First-principles data

Crystal & Symmetry & Case & Theory & Result & lab value \\
\hline
In₂B₂PSb₃ & #156 & - & PET-OMAD-S (machine-learned potential) & lowest optical-branch frequency at the BZ center (negative for an imaginary mode) 30.68 cm-1 & - \\
LaPdAl₃ & #107 & - & PET-MAD-S 1.6 (machine-learned potential) & lowest optical-branch frequency at the BZ center (negative for an imaginary mode) 88.28 cm-1 & - \\
Al₃InP₄ & #215 & ε_[001] = +0.5%, uniaxial & PET-OMAD-S (machine-learned potential) & lowest optical-branch frequency at the BZ center (negative for an imaginary mode) 82.86 cm-1 & - \\
CdZn₃STe₃ & #6 & - & Stillinger-Weber (force field) & lowest optical-branch frequency at the BZ center (negative for an imaginary mode) 56.04 cm-1 & - \\
Mn₃CuF₈ & #10 & - & SevenNet-l3i5 (machine-learned potential) & lowest optical-branch frequency at the BZ center (negative for an imaginary mode) -115.3 cm-1 & - \\
HfZr₃N₄ & #221 & - & PET-OMAD-S (machine-learned potential) & lowest optical-branch frequency at the BZ center (negative for an imaginary mode) 159.0 cm-1 & - \\
Ir₄GeSi₃ & #6 & - & PET-OMat-S (machine-learned potential) & lowest optical-branch frequency at the BZ center (negative for an imaginary mode) 83.62 cm-1 & - \\
GaAlN₂ & #156 & biaxially strained by -2.4% in the (112̄0) plane, cell otherwise fixed & PBE & lowest optical-branch frequency at the BZ center (negative for an imaginary mode) 113.7 cm-1; average high-frequency dielectric constant 5.043; orientationally averaged refractive index in the long-wavelength limit 2.246 & Al0.5Ga0.5N (alloy, P63mc): electronic permittivity 4.4 (film, in the basal plane, infrared ellipsometry) \\
Ba₂S₃ & #109 & - & PBEsol & lowest optical-branch frequency at the BZ center (negative for an imaginary mode) 31.74 cm-1; average high-frequency dielectric constant 5.643; orientationally averaged refractive index in the long-wavelength limit 2.376 & - \\
In₂AsAl₂N₅ & #160 & - & PET-OMat-S (machine-learned potential) & lowest optical-branch frequency at the BZ center (negative for an imaginary mode) 59.48 cm-1 & - \\
vacancy-ordered double perovskite Rb2TeCl6 & Fm-3m & - & LDA & lowest optical-branch frequency at the BZ center (negative for an imaginary mode) 10.95 cm-1 & - \\
Zr₃Sn & #225 & ε_[111] = +4.5%, uniaxial & PBEsol & lowest optical-branch frequency at the BZ center (negative for an imaginary mode) 100.0 cm-1 & - \\
SiO₂ & #182 & at a pressure of 8 GPa & Tersoff (force field) & lowest optical-branch frequency at the BZ center (negative for an imaginary mode) -234.0 cm-1 & - \\
Hg4Se3Te & Pmm2 & - & PBEsol & lowest optical-branch frequency at the BZ center (negative for an imaginary mode) 18.23 cm-1 & - \\
antifluorite Li₂Te & - & ε_[001] = +0.75%, uniaxial & rSCAN & lowest optical-branch frequency at the BZ center (negative for an imaginary mode) 245.7 cm-1 & - \\
WMoCuAl5 & P4/mmm & - & SevenNet-l3i5 (machine-learned potential) & lowest optical-branch frequency at the BZ center (negative for an imaginary mode) 58.07 cm-1 & - \\